DFT results

compound; space group; system; method; remark; result; experiment
GaAlSb2; Cm; -; r²SCAN+D4; doubtful: it includes the strain energy of another functional's geometry; enthalpy of formation -0.21 eV per atom; -
Rh2P; Fm-3m; -; MACE-MPA-0 (machine-learned potential); -; "polycrystalline longitudinal sound velocity 6.285 km/s; transverse wave speed c_T in a polycrystalline solid 3.291 km/s; Debye temperature from elastic constants 454.4 K"; -
Mn2AlB2 MAB phase; Cmmm; -; LDA; -; total magnetic moment per atom 0.09 μB/atom; -
RuCo2PdSi8; Pmmm; -; MACE-MPA-0 (machine-learned potential); -; bulk modulus B_0 163 GPa; -
tetragonal PbTiO3; P4mm; -0.5% biaxial strain in the (001) plane; GW (G₀W₀@LDA); -; calculated band gap 3.50 eV; -
SnGeSSe; Pm; +1.5% biaxial strain in the (001) plane; rVV10; -; atomic volume 26.2 Å3/atom; -
ordered Ge0.5Si2.5N4; I-4; +1.5% equibiaxial strain in (100); r²SCAN; -; "strain energy per atom 5.284 meV atom⁻¹; average in-plane stress (tensile positive) 5.758 GPa"; -
In5PAs2Sb2; Imm2; -1.5% biaxial strain in the (001) plane; GGA-PBE; -; "a-axis lattice constant 4.404 Å; b 21.98 Å; cell length c 6.417 Å; crystallographic density D_x 5.338 g/cc; average nearest-neighbour interatomic distance 2.669 Å; d_min(Sb–first shell) 2.818 Å"; -
TlAlAs2; P4/mmm; -; GGA-PBE; -; "mean density of states in a window of roughly ±0.2 eV centred on E_F 0.415 states/eV per atom; average band velocity magnitude at E_F 7.933 10⁵ m/s"; -
BaCaTi2O6; Imm2; +1% biaxial strain in the (100) plane; GGA-PBEsol; -; atomic volume 12.4 Å3/atom; -
Sn2HfSiO8; P2; -; SevenNet-0 (machine-learned potential); -; enthalpy of formation -2.31 eV per atom; -
AlBAs2; P-3m1; -; LDA; -; mean density of states in a window of roughly ±0.2 eV centred on E_F 0.332 states/eV per atom; -
RuPt5GeSi5; Pm; -; PET-OMat-S (machine-learned potential); -; bulk modulus B_0 177 GPa; -
Pb3CdTe4; I4/mmm; -; GGA-PBEsol; -; enthalpy of formation -0.33 eV per atom; -
TiCoPtCu; Pmmm; -; GGA-PBE; -; average band velocity magnitude at E_F 3.320 10⁵ m/s; -
Bi2S3; -; isolated sheet; HSE06@PBE; -; calculated band gap 1.70 eV; -
trigonal Se; P3221; +1.2% biaxial strain in the (11-20) plane; r²SCAN+rVV10; -; atomic volume 27.1 Å3/atom; unstrained Se (P3121): volume = 27.26 Å³/atom (diffraction)
Co4GeSi3; R3; +1% biaxial strain in the (0001) plane, other dimensions held; MACE-MPA-0 (machine-learned potential); -; "strain energy per atom 3.650 meV atom⁻¹; average in-plane stress (tensile positive) 5.079 GPa"; -
ordered IrNiSi0.5Ge1.5; Pm; -; GGA-PBEsol; -; "a-axis lattice constant 5.418 Å; b 3.465 Å; cell length c 5.952 Å; crystallographic density D_x 11.11 g/cc; average nearest-neighbour interatomic distance 2.370 Å; angle β between the conventional lattice vectors a and c 90.24 deg"; -
SnSe; -; isolated sheet, biaxially strained in plane by +1.5%; GGA-PBE; -; "strain energy per atom 2.636 meV atom⁻¹; mean in-plane 2D stress (positive = tensile) 0.669 N/m"; -
Ag4CuNiSn2; Pm; -1.2% equibiaxial strain in (001); GGA-PBE; -; atomic volume 17.5 Å3/atom; -
magnetite (Fe3O4); Fd-3m; -; rSCAN; -; "mean density of states in a window of roughly ±0.4 eV centred on E_F 0.477 states/eV per atom; spin polarization near E_F -73.43 %; maximum site-projected spin moment 3.777 Bohr magnetons"; ordered moment = 3.82 μB (for Fe, A site, polarized neutron diffraction)
Pb2CdWO6; Imm2; -; HSE06@PBE; -; calculated band gap 4.47 eV; -
ordered PbS0.5Se0.5; Pmmn; -; MACE-MPA-0 (machine-learned potential); -; lowest zone-center optical phonon frequency (negative if imaginary) -27.57 cm^-1; -